Task: estimate the EAM (force field) result for FeCo$_2$Ni (P$\bar{6}$m2, No. 187).
Answer: K$_0$ 166 GPa

Q: What does PBE+D3(BJ) give for ordered HfSSe$_{0.5}$Te$_{0.5}$ (P3m1, No. 156) (biaxially strained by +2.4% in the (0001) plane, cell otherwise fixed) (remark: doubtful)?
A: The density of states N(E) averaged over approximately E$_F$ ± 0.2 eV is 0.263 states/eV per atom.

Measurements on In0.5Al0.5N (alloy, wurtzite, P63mc) find an optical gap of 2.56 eV (film, sputtered on sapphire, degenerate n-type 10^20-10^21 cm-3, Burstein-Moss shifted).
Task: estimate the PBE0 result for ordered In$_{0.5}$Al$_{0.5}$N (P3m1, No. 156).
Answer: computed E$_g$^dir 2.806 eV

Task: estimate the PBE+U result for ordered Mn$_2$Sn$_{0.5}$Si$_{0.5}$O$_4$ (I$\bar{4}$m2, No. 119).
Answer: largest single-site spin moment (m$_{max}$) 4.590 μ_B

Task: estimate the GGA-PBE result for Ag$_2$Cu$_2$In$_3$Sn (Pmm2, No. 25).
Answer: density of states N(E) averaged over approximately E$_F$ ± 0.2 eV 0.326 states/eV per atom

Q: What does GLLB-SC give for SnSiO4 (Cmmm)?
A: The hole effective mass (harmonic mean over directions) is 1.619 m₀.

Task: estimate the GGA-PBEsol result for Pb11Bi (Pmm2) (remark: doubtful: the k-mesh, or the interpolation on it, may be too coarse).
Answer: unit-cell parameter a 3.478 angstrom, lattice parameter b 17.10 angstrom, c-axis length 6.013 angstrom, mean distance to the closest neighbouring atom 3.460 angstrom, distance from bismuth to the closest atom in its first coordination shell 3.464 angstrom and maximum first-shell Bi–neighbour separation r$_{max}$ 3.585 angstrom

Task: estimate the GGA-PBEsol result for TeSe$_3$ (P4/mmm, No. 123) (+1.6% strain along [001], no Poisson relaxation) (remark: without LO-TO splitting).
Answer: ω$_{max}$(Γ) 166 cm^-1

Q: What does GLLB-SC give for ScAl2N3 (Cmc21)?
A: The computed E$_g$ is 5.25 eV.

Q: What does PET-OMat-S (machine-learned potential) give for VN (P63/mmc) (+0.5% biaxial strain in the (0001) plane) (remark: without LO-TO splitting)?
A: The ω$_{max}$(Γ) is 669 cm^-1.

Task: estimate the DFT-LDA result for MnSnH$_3$ (Cmcm, No. 63) (remark: doubtful: it relaxed to a cell whose proportions differ from the given one's by over 8%).
Answer: volume per atom 8.9 Å³/atom

Q: What does GGA-PBE give for Hf2Si2PI (P4mm)?
A: The VRH shear modulus G is 44.79 GPa, the modulus of elasticity (Hill average) is 105.2 GPa, the C$_{11}$ is 198.6 GPa, the C$_{12}$ is 45.85 GPa, the C$_{13}$ is 27.92 GPa and the C$_{33}$ is 37.85 GPa.

As measured, TiSi2 (Fddd) has a = 4.8, b = 8.27, c = 8.55 Å (quoted from Rosenkranz and Frommeyer, on the paper's own axes). As measured, unstrained TiSi2 (orthorhombic, Fddd) has a density of 3.9 g/cm³.
Q: What does GGA-PBE give for C54 TiSi$_2$ (Fddd, No. 70) ((001)-plane biaxial strain: +2.4%)?
A: The unit-cell parameter a is 4.919 angstrom, the lattice parameter b is 8.463 angstrom, the c-axis length is 8.505 angstrom, the ρ$_{calc}$ is 3.904 g/cm^3, the mean distance to the closest neighbouring atom is 2.550 angstrom and the distance from titanium to the closest atom in its first coordination shell is 2.562 angstrom.

Task: estimate the GGA-PBEsol result for InGaAlN$_3$ (P3m1, No. 156).
Answer: C$_{13}$ 96.30 GPa, C$_{33}$ 344.1 GPa and C$_{44}$ 68.27 GPa

Q: What does HSE06@PBE give for Ge$_2$HfN$_4$ (Pm, No. 6) ((010)-plane biaxial strain: +1.5%)?
A: The computed E$_g$ is 2.62 eV.

Task: estimate the GGA-PBEsol result for Cd2STe (P-4m2).
Answer: lowest q = 0 optical phonon frequency ν$_{opt}$ (minus sign if imaginary) 41.96 cm^-1